DFT results

trigonal Tl2CaS2 (space group No. 164)
functional: r2SCAN
high-frequency dielectric constant ε∞: 6.33
lowest zone-centre optical mode frequency: 36 cm^-1
highest Γ-point phonon frequency including LO–TO splitting: 314 cm^-1
average polar-mode frequency ⟨ω⟩: 126 cm^-1

ScInS2 (space group R-3m)
functional: r2SCAN
high-frequency dielectric constant ε∞: 9.79

orthorhombic SrZnO2 (space group No. 62)
functional: r2SCAN
high-frequency dielectric constant ε∞: 3.88
lowest zone-centre optical mode frequency: 42 cm^-1
highest Γ-point phonon frequency including LO–TO splitting: 655 cm^-1

monoclinic Ba2Bi2O2Se3 (space group No. 12)
functional: r2SCAN
high-frequency dielectric constant ε∞: 7.93
lowest zone-centre optical mode frequency: 48 cm^-1
highest Γ-point phonon frequency including LO–TO splitting: 566 cm^-1
average polar-mode frequency ⟨ω⟩: 57 cm^-1

orthorhombic Hg2Nb2O7 (space group No. 46)
functional: r2SCAN
high-frequency dielectric constant ε∞: 6.57
lowest zone-centre optical mode frequency: -10 cm^-1
highest Γ-point phonon frequency including LO–TO splitting: 884 cm^-1

monoclinic ScSF (space group No. 12)
functional: r2SCAN
high-frequency dielectric constant ε∞: 4.86

tetragonal NaICl4 (space group No. 127)
functional: r2SCAN
high-frequency dielectric constant ε∞: 3.42
wavenumber of the softest optical phonon: 37 cm^-1
highest Γ-point phonon frequency including LO–TO splitting: 309 cm^-1
vibrational frequency of sodium moving in phase with its own copies: 81 cm^-1

monoclinic Nd6Ti8O25 (space group No. 15)
functional: r2SCAN
high-frequency dielectric constant ε∞: 5.38
lowest zone-centre optical mode frequency: -31 cm^-1
highest Γ-point phonon frequency including LO–TO splitting: 1036 cm^-1

tetragonal CsLi2BAs2 (space group No. 139)
functional: r2SCAN
high-frequency dielectric constant ε∞: 5.93

tetragonal CsLuO2 (space group No. 122)
functional: r2SCAN
high-frequency dielectric constant ε∞: 3.17
lowest zone-centre optical mode frequency: 51 cm^-1
highest Γ-point phonon frequency including LO–TO splitting: 712 cm^-1

monoclinic AlB2P3O12 (space group No. 5)
functional: r2SCAN
high-frequency dielectric constant ε∞: 2.39
lowest zone-centre optical mode frequency: 68 cm^-1
highest Γ-point phonon frequency including LO–TO splitting: 1262 cm^-1

triclinic Mo2O6·H2O (space group No. 2)
functional: r2SCAN
high-frequency dielectric constant ε∞: 4.91

rhombohedral Li3LuF6 (space group No. 146)
functional: r2SCAN
high-frequency dielectric constant ε∞: 2.15

BiTeI (space group P3m1)
functional: r2SCAN
high-frequency dielectric constant ε∞: 10.47
expt.: electronic permittivity 19 (in the basal plane)

triclinic LiZnI5 (space group No. 1)
functional: r2SCAN
high-frequency dielectric constant ε∞: 4.33
lowest zone-centre optical mode frequency: 24 cm^-1
highest Γ-point phonon frequency including LO–TO splitting: 269 cm^-1

cubic perovskite KPaO3
functional: r2SCAN
high-frequency dielectric constant ε∞: 4.11

rhombohedral Bi2Se3
functional: r2SCAN
high-frequency dielectric constant ε∞: 15.80
expt.: electronic permittivity 29 (in the basal plane, 298 K, free-carrier (Drude) part separated, infrared reflectance oscillator fit)

GaI (space group Cmcm)
functional: r2SCAN
high-frequency dielectric constant ε∞: 9.38

tetragonal NaAlTe2 (space group No. 140)
functional: r2SCAN
high-frequency dielectric constant ε∞: 6.62

monoclinic RbAsS2 (space group No. 15)
functional: r2SCAN
high-frequency dielectric constant ε∞: 4.82

orthorhombic YSeF (space group No. 59)
functional: r2SCAN
high-frequency dielectric constant ε∞: 4.22

rhombohedral NaN3
functional: r2SCAN
high-frequency dielectric constant ε∞: 2.27
lowest zone-centre optical mode frequency: 124 cm^-1
highest Γ-point phonon frequency including LO–TO splitting: 2273 cm^-1
expt.: electronic permittivity 2.2

orthorhombic Cs3Pb2F7 (space group No. 62)
functional: r2SCAN
high-frequency dielectric constant ε∞: 2.60
lowest zone-centre optical mode frequency: 12 cm^-1
highest Γ-point phonon frequency including LO–TO splitting: 403 cm^-1
average polar-mode frequency ⟨ω⟩: 71 cm^-1

monoclinic Sr(N3)Cl (space group No. 11)
functional: r2SCAN
high-frequency dielectric constant ε∞: 3.10